First-principles data

Q: What does PET-OMat-S (machine-learned potential) give for tetragonal Au$_2$GaSrZn (I-4m2)?
A: The elastic stiffness constant C$_{44}$ is 18.06 GPa, the ν$_{VRH}$ is 0.409, the polycrystalline longitudinal sound velocity is 2.900 km/s, the speed of sound (shear waves, polycrystal) is 1.137 km/s and the Debye temperature (elastic) is 136.4 K.

Q: What does PET-OMat-S (machine-learned potential) give for La2PdTe (R-3m)?
A: The elastic stiffness constant C$_{44}$ is 17.20 GPa, the ν$_{VRH}$ is 0.350, the polycrystalline longitudinal sound velocity is 3.253 km/s, the speed of sound (shear waves, polycrystal) is 1.561 km/s and the Debye temperature (elastic) is 165.4 K.

Q: What does PET-OMat-S (machine-learned potential) give for trigonal MgS$_4$Se$_2$Zn$_5$ (P3m1)?
A: The elastic stiffness constant C$_{44}$ is 22.67 GPa, the ν$_{VRH}$ is 0.303, the polycrystalline longitudinal sound velocity is 4.926 km/s, the speed of sound (shear waves, polycrystal) is 2.619 km/s and the Debye temperature (elastic) is 311.9 K.

Q: What does PET-MAD-S 1.6 (machine-learned potential) give for tetragonal AgPtTi (P4/nmm)?
A: The elastic stiffness constant C$_{44}$ is 65.25 GPa and the ν$_{VRH}$ is 0.354.

Task: estimate the MACE-MPA-0 (machine-learned potential) result for tetragonal AuCaCu$_2$Y$_2$ (I4mm).
Answer: elastic stiffness constant C$_{44}$ 26.80 GPa, ν$_{VRH}$ 0.279, polycrystalline longitudinal sound velocity 3.766 km/s, speed of sound (shear waves, polycrystal) 2.086 km/s and Debye temperature (elastic) 244.7 K

Q: What does SevenNet-l3i5 (machine-learned potential) give for rhombohedral As$_6$In$_7$N (R3m)?
A: The elastic stiffness constant C$_{44}$ is 18.30 GPa, the ν$_{VRH}$ is 0.347, the estimated Vickers hardness (empirical correlation) is 2.671 GPa, the polycrystalline longitudinal sound velocity is 3.711 km/s, the speed of sound (shear waves, polycrystal) is 1.797 km/s and the Debye temperature (elastic) is 199.3 K.

Q: What does MACE-MPA-0 (machine-learned potential) give for tetragonal Ag$_3$Al$_4$Cu (P4/mmm)?
A: The elastic stiffness constant C$_{44}$ is 12.25 GPa, the ν$_{VRH}$ is 0.402, the polycrystalline longitudinal sound velocity is 4.150 km/s, the speed of sound (shear waves, polycrystal) is 1.677 km/s and the Debye temperature (elastic) is 224.9 K.

Q: What does MACE-MPA-0 (machine-learned potential) give for tetragonal AgLiTi$_4$ (P4/mmm)?
A: The elastic stiffness constant C$_{44}$ is 34.19 GPa, the ν$_{VRH}$ is 0.339, the polycrystalline longitudinal sound velocity is 4.600 km/s, the speed of sound (shear waves, polycrystal) is 2.269 km/s and the Debye temperature (elastic) is 290.7 K.

Task: estimate the PET-OMAD-S (machine-learned potential) result for tetragonal AuIn$_2$SbTe$_2$ (I-4m2).
Answer: elastic stiffness constant C$_{44}$ 11.19 GPa, ν$_{VRH}$ 0.388, polycrystalline longitudinal sound velocity 3.017 km/s, speed of sound (shear waves, polycrystal) 1.289 km/s and Debye temperature (elastic) 134.7 K

Q: What does PET-MAD-S 1.6 (machine-learned potential) give for SrLaCu2Sb2 (P-3m1)?
A: The elastic stiffness constant C$_{44}$ is 36.74 GPa, the ν$_{VRH}$ is 0.246, the polycrystalline longitudinal sound velocity is 4.019 km/s, the speed of sound (shear waves, polycrystal) is 2.332 km/s and the Debye temperature (elastic) is 262.4 K.

Task: estimate the PET-OMat-S (machine-learned potential) result for Y2Al2Se (R-3m).
Answer: elastic stiffness constant C$_{44}$ 48.56 GPa, ν$_{VRH}$ 0.222, polycrystalline longitudinal sound velocity 5.277 km/s, speed of sound (shear waves, polycrystal) 3.155 km/s and Debye temperature (elastic) 363.6 K

Task: estimate the PET-MAD-S 1.6 (machine-learned potential) result for tetragonal BaFNaSe (P4/nmm).
Answer: elastic stiffness constant C$_{44}$ 23.57 GPa, ν$_{VRH}$ 0.263, polycrystalline longitudinal sound velocity 3.910 km/s, speed of sound (shear waves, polycrystal) 2.218 km/s and Debye temperature (elastic) 253.2 K

Task: estimate the DFT (PBEsol) result for GaInS2 (R3m) (remark: doubtful: it relaxed to a cell whose proportions differ from the given one's by over 8%).
Answer: elastic stiffness constant C$_{44}$ 27.36 GPa, ν$_{VRH}$ 0.290, polycrystalline longitudinal sound velocity 4.314 km/s, speed of sound (shear waves, polycrystal) 2.344 km/s and Debye temperature (elastic) 287.2 K

Task: estimate the DFT (r2SCAN) result for cubic AuBaPSr (F-43m).
Answer: elastic stiffness constant C$_{44}$ 17.27 GPa, ν$_{VRH}$ 0.273, polycrystalline longitudinal sound velocity 3.422 km/s, speed of sound (shear waves, polycrystal) 1.913 km/s and Debye temperature (elastic) 207.2 K

Task: estimate the DFT (LDA) result for GeSbSe3 (R-3).
Answer: elastic stiffness constant C$_{44}$ 15.31 GPa, maximum zone-centre vibrational frequency of the computational cell 313.9 1/cm and ν$_{VRH}$ 0.275

Task: estimate the SevenNet-l3i5 (machine-learned potential) result for hexagonal Al$_3$In$_2$RhY$_3$ (P-62m).
Answer: elastic stiffness constant C$_{44}$ 40.07 GPa, ν$_{VRH}$ 0.319, polycrystalline longitudinal sound velocity 4.500 km/s, speed of sound (shear waves, polycrystal) 2.320 km/s and Debye temperature (elastic) 276.2 K

Task: estimate the PET-MAD-S 1.6 (machine-learned potential) result for tetragonal AgAlAu$_2$ (P4/mmm).
Answer: elastic stiffness constant C$_{44}$ 43.09 GPa and ν$_{VRH}$ 0.398

Task: estimate the SevenNet-l3i5 (machine-learned potential) result for LaSc2Zn (P4/mmm).
Answer: elastic stiffness constant C$_{44}$ 20.99 GPa, ν$_{VRH}$ 0.315, polycrystalline longitudinal sound velocity 3.816 km/s, speed of sound (shear waves, polycrystal) 1.982 km/s and Debye temperature (elastic) 226.8 K

Task: estimate the SevenNet-l3i5 (machine-learned potential) result for rhombohedral Mg$_3$Sc$_2$ (R-3m).
Answer: elastic stiffness constant C$_{44}$ 17.44 GPa, ν$_{VRH}$ 0.326, polycrystalline longitudinal sound velocity 5.321 km/s, speed of sound (shear waves, polycrystal) 2.704 km/s and Debye temperature (elastic) 313.6 K

Task: estimate the DFT (PBEsol) result for PtRhSi (F-43m).
Answer: elastic stiffness constant C$_{44}$ 56.54 GPa, unscreened plasma energy averaged over polarisation directions 7.061 eV, orientation-averaged ρλ product 9.416 10⁻¹⁶ Ω m², ν$_{VRH}$ 0.339, polycrystalline longitudinal sound velocity 5.315 km/s and speed of sound (shear waves, polycrystal) 2.624 km/s

Task: estimate the Stillinger-Weber (force field) result for trigonal Cd$_3$Hg$_2$S$_8$Zn$_3$ (P3m1).
Answer: elastic stiffness constant C$_{44}$ 29.33 GPa, ν$_{VRH}$ 0.307, polycrystalline longitudinal sound velocity 4.791 km/s, speed of sound (shear waves, polycrystal) 2.529 km/s and Debye temperature (elastic) 296.6 K

Task: estimate the PET-OMat-S (machine-learned potential) result for cubic CuRu$_2$W (Fm-3m).
Answer: elastic stiffness constant C$_{44}$ 133.2 GPa and ν$_{VRH}$ 0.365

Task: estimate the PET-OMat-S (machine-learned potential) result for rhombohedral As$_6$Ga$_7$N (R3).
Answer: elastic stiffness constant C$_{44}$ 37.98 GPa, ν$_{VRH}$ 0.233, estimated Vickers hardness (empirical correlation) 6.530 GPa, polycrystalline longitudinal sound velocity 4.870 km/s, speed of sound (shear waves, polycrystal) 2.873 km/s and Debye temperature (elastic) 340.6 K

Q: What does PET-OMAD-S (machine-learned potential) give for GaAlAsBi (P3m1)?
A: The elastic stiffness constant C$_{44}$ is 21.80 GPa, the ν$_{VRH}$ is 0.303, the polycrystalline longitudinal sound velocity is 3.713 km/s, the speed of sound (shear waves, polycrystal) is 1.974 km/s and the Debye temperature (elastic) is 218.8 K.

Q: What does PET-OMAD-S (machine-learned potential) give for CuGePS (R3m)?
A: The elastic stiffness constant C$_{44}$ is 34.37 GPa, the ν$_{VRH}$ is 0.310, the polycrystalline longitudinal sound velocity is 5.456 km/s, the speed of sound (shear waves, polycrystal) is 2.862 km/s and the Debye temperature (elastic) is 360.7 K.

Task: estimate the PET-OMAD-S (machine-learned potential) result for Mg2NaAlTe4 (I-42m).
Answer: elastic stiffness constant C$_{44}$ 13.34 GPa, ν$_{VRH}$ 0.365, polycrystalline longitudinal sound velocity 3.370 km/s, speed of sound (shear waves, polycrystal) 1.553 km/s and Debye temperature (elastic) 161.4 K

Task: estimate the MACE-MPA-0 (machine-learned potential) result for hexagonal AgCa$_2$P$_2$Pd (P-6m2).
Answer: elastic stiffness constant C$_{44}$ 30.57 GPa, ν$_{VRH}$ 0.305, polycrystalline longitudinal sound velocity 4.797 km/s, speed of sound (shear waves, polycrystal) 2.538 km/s and Debye temperature (elastic) 308.4 K

Task: estimate the DFT (r2SCAN) result for wurtzite GaN (P63mc).
Answer: elastic stiffness constant C$_{44}$ 96.85 GPa, maximum zone-centre vibrational frequency of the computational cell 694.4 1/cm, ν$_{VRH}$ 0.258, polycrystalline longitudinal sound velocity 7.511 km/s, speed of sound (shear waves, polycrystal) 4.287 km/s and Debye temperature (elastic) 629.6 K
Experiment gives it a C44 of 105 GPa (298 K), a Poisson's ratio of 0.183 (298 K), a longitudinal speed of sound of 7.799 km/s (single crystal, average of measured single-crystal elastic constants), a transverse speed of sound of 4.44 km/s (from the single-crystal elastic constants) and a Debye temperature of 608 K.

Task: estimate the PET-OMAD-S (machine-learned potential) result for Be5Zr (P6/mmm).
Answer: elastic stiffness constant C$_{44}$ 145.6 GPa, ν$_{VRH}$ 0.164, polycrystalline longitudinal sound velocity 8.136 km/s, speed of sound (shear waves, polycrystal) 5.156 km/s and Debye temperature (elastic) 777.4 K

Q: What does PET-OMat-S (machine-learned potential) give for rhombohedral Co$_3$GeNiSi$_3$ (R3)?
A: The elastic stiffness constant C$_{44}$ is 82.50 GPa, the ν$_{VRH}$ is 0.297, the polycrystalline longitudinal sound velocity is 6.576 km/s, the speed of sound (shear waves, polycrystal) is 3.535 km/s and the Debye temperature (elastic) is 522.6 K.

Q: What does PET-OMAD-S (machine-learned potential) give for ZnGa2SnN4 (I-4)?
A: The elastic stiffness constant C$_{44}$ is 113.8 GPa, the ν$_{VRH}$ is 0.284, the polycrystalline longitudinal sound velocity is 6.487 km/s, the speed of sound (shear waves, polycrystal) is 3.561 km/s and the Debye temperature (elastic) is 511.4 K.

Task: estimate the PET-OMAD-S (machine-learned potential) result for tetragonal Ca$_2$H$_4$Pt (I4/mmm).
Answer: elastic stiffness constant C$_{44}$ 31.96 GPa, ν$_{VRH}$ 0.232, polycrystalline longitudinal sound velocity 4.301 km/s, speed of sound (shear waves, polycrystal) 2.541 km/s and Debye temperature (elastic) 368.4 K